{"compound": "alpha-NaS", "space_group": "P-62m, no. 189", "system": "+1% (0001) biaxial strain", "method": "DFT (PBE)", "average volume per atom [Å3/atom]": 23.2, "experimental value": "unstrained NaS (R-3m): volume 26.23 Å³/atom (diffraction)"}
{"compound": "MnLiO2", "space_group": "P2/c, no. 13", "system": "under 2 GPa pressure", "method": "DFT (PBE)", "unit-cell edge length a [Å]": 2.792, "lattice parameter b [Å]": 5.708, "c lattice constant [Å]": 5.400, "density [g cm⁻³]": 4.232, "average nearest-neighbor distance [Å]": 1.945, "shortest Li nearest-neighbour distance [Å]": 2.036, "experimental value": "MnLiO2 (orthorhombic, Pmmn) at ambient pressure: density 4.2 g/cm³"}
{"compound": "GaFe3C", "space_group": "Pm-3m, no. 221", "system": "magnetic ordering: ferromagnetic", "method": "WC", "remark": "doubtful: it includes the strain energy of another functional's geometry", "formation energy from the elements [eV per atom]": -0.10}
{"compound": "Fe11RbO17", "space_group": "R3m, no. 160", "method": "r2SCAN meta-GGA", "magnetic moment [μB/atom]": 0.17}